DFT results

With hybrid DFT (HSE06), we obtain for Ni2CuAl3 (P-3m1) a lowest ω_opt(Γ) (< 0 if imaginary) of 119.7 1/cm.
Calculations on Mg2LaHgP3 (P6_3/mmc) (+2.4% axial strain in the [11-20] direction) with DFT (LDA) yield an E_strain of 3.635 meV atom⁻¹ and a uniaxial stress (tension positive) of 2.390 GPa.
Calculations on Cd3Zn3SeTe5 (P3m1) with DFT (r2SCAN) yield a CBM effective mass of 0.13 m_0.
Calculations on CdHgZnSe3 (Cc) with MACE-MPA-0 (machine-learned potential) yield a G_VRH of 15.64 GPa, an aggregate Young's modulus Y (VRH) of 41.93 GPa, a highest zone-center phonon frequency of the computed cell of 191.5 1/cm, a mixing energy relative to Cd2ZnSe3 and Hg2ZnSe3 in the Imm2 structure of 0.079 meV atom⁻¹, a ν_H of 0.341 and a polycrystalline longitudinal sound velocity of 3.268 km/s.
With optB88-vdW, we obtain for La2CoNiO6 (R-3) an electronic DOS in a window of about ±0.4 eV centered on the Fermi energy of 0.550 states/eV per atom, a spin polarization around the Fermi energy of -36.81 % and a largest atomic spin magnetic moment of 0.970 μ_B.
With LAK, we obtain for ZrV2N (P4/nmm) (remark: doubtful: it includes the strain energy of another functional's geometry) a formation energy per atom of -0.92 eV per atom.
With hybrid DFT (HSE06), we obtain for Al2B2AsP3 (Pm) a highest zone-center phonon frequency of the computed cell of 713.0 1/cm and a mixing energy relative to AlBP2 and AlBAs2 in the Pmn21 structure of -16.38 meV atom⁻¹.
With SG4, we obtain for ordered Ba0.5Ca0.5 (Cmmm) an atomic volume of 49.4 Å^3/atom.
With HSE06+D3(BJ), we obtain for ordered CaOBr0.5Cl0.5 (C2/m) a G_VRH of 13.39 GPa, an aggregate Young's modulus Y (VRH) of 35.25 GPa, a highest zone-center phonon frequency of the computed cell of 957.6 1/cm, a mixing energy relative to CaOCl and CaOBr in the C2/m structure of -0.516 meV atom⁻¹ and a ν_H of 0.317.
Calculations on Hg4BiSb7 (P3m1) with mBEEF yield an atomic volume of 28.8 Å^3/atom.
Calculations on indium (R-3m) with hybrid DFT (HSE06) yield an atomic volume of 33.0 Å^3/atom. In experiments on In (I4/mmm), the volume is 25.49 Å³/atom (diffraction).
Calculations on MnP-type PdSi (Pnma) (-3.6% uniaxial strain along [001], other dimensions held) with DFT-PBEsol yield an electronic DOS in a window of about ±0.2 eV centered on the Fermi energy of 0.266 states/eV per atom, an E_strain of 16.11 meV atom⁻¹ and a uniaxial stress (tension positive) of -10.19 GPa.
Calculations on Zr3Pt2RhZn3 (P-62m) with hybrid DFT (HSE06) yield an electronic DOS in a window of about ±0.2 eV centered on the Fermi energy of 0.512 states/eV per atom.
Calculations on As4Te3 (R-3m) (P = 1.5 GPa) with r2SCAN+D3(BJ) (remark: without LO-TO splitting) yield a top zone-centre optical mode of 231 1/cm.
Calculations on ordered PdSi0.5Ge0.5S4 (P-1) with r2SCAN+D3(BJ) yield a mass density of 4.202 g/cm^3, a mean distance to the closest neighbouring atom of 2.330 Å, a lattice constant a of 5.926 Å, a cell length b of 6.822 Å, a lattice parameter c of 6.822 Å and a mean bond length at the Si site for 6-fold coordination of 2.313 Å.
With hybrid DFT (HSE06), we obtain for Ta2Rh (I4/mcm) an electronic DOS in a window of about ±0.2 eV centered on the Fermi energy of 0.601 states/eV per atom.
Calculations on ordered Ti0.5Hf0.5S0.5Se1.5 (P3m1) (P = 1.5 GPa) with LAK (remark: doubtful: the gap is so narrow that the bands may be crossed or inverted) yield a calculated energy band gap of 0.14 eV.
Calculations on scheelite-type BaWO4 (I41/a) with hybrid DFT (HSE06) yield a calculated energy band gap of 6.42 eV.
Calculations on BeZn3S2Se2 (Cmm2) ((001)-plane biaxial strain: -0.5%) with PET-OMat-S (machine-learned potential) yield an atomic volume of 20.2 Å^3/atom.
With v2-sregTM, we obtain for dinickel boride (I4/mcm) an electronic DOS in a window of about ±0.2 eV centered on the Fermi energy of 0.609 states/eV per atom.
Calculations on AuCuAsO4 (I-4) with DFT-PBEsol yield an atomic volume of 12.9 Å^3/atom.
With hybrid DFT (HSE06), we obtain for Cu2SiSe3 (Cmc2_1) a formation energy per atom of -0.42 eV per atom.
Calculations on MgPdO3 (P6_322) with hybrid DFT (HSE06) (remark: doubtful: it includes the strain energy of another functional's geometry) yield a formation energy per atom of -1.16 eV per atom.
With PET-OMAD-S (machine-learned potential), we obtain for Zn6SnO8 (Fm-3m) a G_VRH of 55.05 GPa, an aggregate Young's modulus Y (VRH) of 147.0 GPa, an elastic modulus C11 of 199.4 GPa, an elastic modulus C12 of 123.0 GPa, an elastic modulus C44 of 70.35 GPa and a ν_H of 0.335.
With hybrid DFT (HSE06), we obtain for strontium metavanadate (C2/m) ((010)-plane biaxial strain: +0.8%) a calculated energy band gap of 4.08 eV.
Calculations on ordered NiS0.5Te0.5 (P-4m2) with SCAN yield an electronic DOS in a window of about ±0.2 eV centered on the Fermi energy of 0.776 states/eV per atom and an average electron speed at the Fermi level of 3.631 10⁵ m/s.
Calculations on ZnGa2SiAs4 (I-42m) ((100)-plane biaxial strain: -2%) with hybrid DFT (HSE06) yield an atomic volume of 21.8 Å^3/atom.
With HSEsol, we obtain for Li4RaSb2 (R-3m) ((0001)-plane biaxial strain: +1%) (remark: without LO-TO splitting) a top zone-centre optical mode of 355 1/cm.
Calculations on ordered GeS0.5Se0.5Te (C2) with DFT-PBEsol yield a formation energy per atom of -0.11 eV per atom.
Calculations on Ag2LuGaSe2Te2 (C2) with DFT-PBEsol yield a calculated energy band gap of 0.73 eV.
Calculations on Cs2InAs (Amm2) with RPA@r2SCAN yield a formation energy per atom of -0.42 eV per atom.
Calculations on K4HgSb2 (R-3m) with DFT-PBEsol yield an atomic volume of 43.4 Å^3/atom.